| Compound | Symmetry | Method | Average volume per atom [Å3/atom] | experimental value |
|---|---|---|---|---|
| hexagonal ClH | P6_3/m, #176 | r2SCAN+D4 | 19.7 | ClH (Cmc21): volume 19.77 Å³/atom (diffraction) |
| orthorhombic B4HfTa | Immm, #71 | DFT (r2SCAN) | 9.5 | - |
| CaPd2Si2 | I4/mmm | DFT (r2SCAN) | 17.4 | - |
| hexagonal CaCsSb | P6_3/mmc, #194 | r2SCAN+rVV10 | 44.9 | - |